CaCO3 [Pnma] by PBE (remark: doubtful) → hole conductivity effective mass (directional harmonic mean) 2.857 m_0
In5P4Sb [I-4m2], uniaxial strain ε = -2% along [100] by PET-MAD-S 1.6+D3(BJ) (machine-learned potential) → average volume per atom 26.7 A^3/atom
perovskite-type RbNbO3 [Amm2], uniaxial strain ε = -1.2% along [001] by PBEsol (remark: without LO-TO splitting) → highest Γ-point phonon frequency 574 cm⁻¹
CuCr2S4 [Fd-3m], external pressure of 1.5 GPa by AM05 → magnetic moment per atom 0.72 μB/atom [experiment: CuCr2S4 (thiospinel, Fd-3m) at ambient pressure: saturation moment per atom = 0.7143 μB]
Na2CuSi2O6 [P21/c] by PBE+U+D3(BJ) (remark: doubtful) → average electron effective mass 7.32 m_0
Sc2Hf2Al3 [P6/mmm] by PET-MAD-S 1.6 (machine-learned potential) → elastic stiffness c44 59.10 GPa
Au2CuSn3 [P-3m1] by PBEsol → average volume per atom 21.1 A^3/atom
Al6As [R-3m] by r2SCAN+SOC (remark: doubtful: it includes the strain energy of another functional's geometry) → formation energy from the elements 0.13 eV/atom
ScInN2 [R-3m], uniaxial strain ε = +1.5% along [0001] by r2SCAN → average volume per atom 12.1 A^3/atom
Hg5SeTe4 [R3m] by PET-OMAD-S (machine-learned potential) → frequency of the lowest Γ-point optical mode (negative values denote imaginary frequencies) 12.38 cm⁻¹
anatase TiO2, shear strain of +4.5% between the [110] and [001] directions by PBE → calculated band gap 2.16 eV [experiment: unstrained TiO2 (anatase, I41/amd): band gap = 3.2 eV]
GeSi3O8 [C2] by WC → calculated direct band gap 5.025 eV
Pt5Co4Pd [P4/m], in the Fe5Co4Pd lattice by PBEsol → electronic DOS in a window of about ±0.2 eV centered on the Fermi energy 1.709 states/eV per atom, degree of spin polarisation around EF -39.33 %, highest spin magnetic moment among all atomic sites 1.095 μ_B
MnCoNi6 [P4/mmm] by r2SCAN → magnetic moment per atom 1.21 μB/atom
TiZrO4 [Cmmm], in the HfZrO4 lattice by GW (G0W0@PBE) → calculated direct band gap 3.349 eV [experiment: unstrained TiZrO4 (alloy, Pbcn): band gap = 3.65 eV (diffuse reflectance at room temperature)]
BO2N, isolated sheet, in-plane uniaxial ε = +0.5%, ⊥ shortest lattice translation by PBEsol (remark: doubtful) → electron affinity χ 7.24 eV
SnSb2Te4, isolated sheet by HSE06@PBE → calculated direct band gap 0.978 eV
B2 PdAl by PBEsol → compression modulus 171 GPa
alpha-cristobalite SiO2 [P41212], +2% uniaxial strain along [110] by PBE (remark: without LO-TO splitting) → highest Γ-point phonon frequency 1177 cm⁻¹ [experiment: unstrained SiO2 (P41212): highest zone-centre phonon = 1196 cm⁻¹ (powder, infrared spectroscopy)]
Fe4Pt [I4/mmm] by MACE-MPA-0 (machine-learned potential) (remark: without LO-TO splitting) → highest Γ-point phonon frequency 248 cm⁻¹
BaSrHfTiO6 [Pmmm], +2% (100) biaxial strain by PBEsol → unit-cell parameter a 4.012 Å, lattice constant b 5.801 Å, c 5.805 Å, calculated density 6.727 g/cm^3, average nearest-neighbor distance 2.174 Å, minimum distance from Ba to its nearest neighbors 2.888 Å
KLi6VO6 [R-3m] by PBE+U → unit-cell parameter a 8.131 Å, c 7.114 Å
Ca2Si [Pnma], on the lattice of Sr2Si by PBEsol → calculated direct band gap 0.357 eV [experiment: unstrained Ca2Si (Pnma): band gap = 0.9 eV (298 K, from conductivity slope or optical absorption edge, not stated which)]
cristobalite-type BPO4 by PET-MAD-S 1.6 (machine-learned potential) → average volume per atom 10.6 A^3/atom [experiment: volume = 10.38 Å³/atom (diffraction)]
PtCo3SiS2 [R-3m], external pressure of 5 GPa by PBE → electronic DOS in a window of about ±0.2 eV centered on the Fermi energy 0.773 states/eV per atom, degree of spin polarisation around EF 11.52 %, highest spin magnetic moment among all atomic sites 0.669 μ_B
InGaAl2N4 [Pm], -1% (001) biaxial strain by PET-OMat-S (machine-learned potential) → average volume per atom 12.0 A^3/atom
CrMnO4 [Cmmm], uniaxial strain ε = +0.8% along [001] by MACE-MPA-0 (machine-learned potential) → energy relative to the unstrained structure 0.692 meV per atom, σ_uniaxial (tensile > 0) 2.786 GPa
CoPd3 [P4/mmm], on the lattice of CoNi3 by WC → magnetic moment per atom 0.32 μB/atom [experiment: unstrained CoPd3 (phase not stated): saturation moment per atom = 0.84 μB]
Bi3Te2Se [P-3m1] by PBE+D3(BJ) → average volume per atom 32.2 A^3/atom
Ta2HfC3 [I4/mmm] by LDA → electronic DOS in a window of about ±0.2 eV centered on the Fermi energy 0.289 states/eV per atom
WVSe4, isolated sheet, in the WMoSe4 lattice by PBEsol → magnetic moment per atom 0.12 μB/atom
Sn5Si3 [P3m1] by SevenNet-l3i5 (machine-learned potential) → formation energy from the elements 0.17 eV/atom